Simulation summary

1. trirutile zinc tantalate: r2SCAN meta-GGA magnetization M 0.00 μB/atom
2. K$_{4}$MnO$_{3}$I$_{2}$ (space group C2/m): r2SCAN meta-GGA theoretical minimum direct band gap 2.76 eV
3. indium gallium sulfide In$_{3}$GaS$_{4}$ (space group Cm): r2SCAN meta-GGA (remark: the crystal is unstable) decomposition energy for release of solid S 1.38 eV per S atom
4. Gd$_{3}$NCl$_{6}$ (space group C2/m): r2SCAN+rVV10 ΔE$_{f}$ -2.52 eV/atom
5. lithium iron fluoride LiFeF$_{3}$ (space group Cmc2$_{1}$): r2SCAN meta-GGA theoretical minimum direct band gap 1.19 eV
6. potassium sodium vanadium oxide K$_{2}$NaVO$_{4}$ (space group Ccc2): HSE06 hybrid DFT theoretical energy gap 5.44 eV
7. BiCuOI$_{2}$ (space group P4/nmm): r2SCAN+rVV10 calculated density 7.17 g/cc, energy above the convex hull of competing phases 12 meV/atom, cohesive energy (E$_{coh}$) 3.21 eV/atom
8. LiCaC$_{2}$N (space group P1): r2SCAN meta-GGA ΔE$_{f}$ -0.48 eV/atom
9. sodium osmium oxide NaOsO$_{3}$ (space group Pnna): r2SCAN meta-GGA maximum local magnetic moment 1.00 μB, saturation magnetization 0.00 T, magnetic energy difference ΔE = E$_{other}$ − E$_{FM}$ (lowest-energy other order) -192 meV per magnetic atom [expt.: NaOsO3 (perovskite, Pnma): ordered moment = 1 μB (for Os)]
10. lithium peroxide (space group P$\bar{6}$2m): GW (G0W0 from HSE06) theoretical energy gap 6.64 eV [expt.: Li2O2 (P63/mmc): optical gap = 3.0 eV (powder, 295 K, UV/Vis diffuse reflectance)]
11. barium bismuth oxide BaBi$_{2}$O$_{4}$ (space group C2/m): DFT (PBEsol) calculated density 7.09 g/cc
12. V$_{2}$O$_{3}$H(OH)$_{2}$ (space group C2/m): r2SCAN+rVV10 ΔE$_{f}$ -1.95 eV/atom